DFT results

Crystal; Space group; System; Functional; Atomic volume [Å3/atom]; observed
Hf4MoN3 (hafnium molybdenum nitride); P63/mmc; -; PBEsol; 13.3; -
high-temperature V3O5; C2/c; at 2.5 GPa; PET-OMat-S (machine-learned potential); 10.7; V3O5 (C2/c) at ambient pressure: volume 10.17 Å³/atom (diffraction)
Bi6S2Te7; C2/m; -; rev-vdW-DF2; 33.1; -
KUF6 (potassium uranium fluoride); R-3; -; r2SCAN; 15.7; -
intermetallic Sr2IrPt3In4; P-4m2; under 3 GPa pressure; PBEsol; 21.7; -
RbLiIrCl6 (rubidium lithium iridium chloride); P-31m; -; PBEsol; 25.6; -
Be2Mg3Se2Te3; R3m; +2% (0001) biaxial strain; r2SCAN; 27.1; -
La2Dy2Ge2O; I4/mmm; -; PBEsol; 23.7; -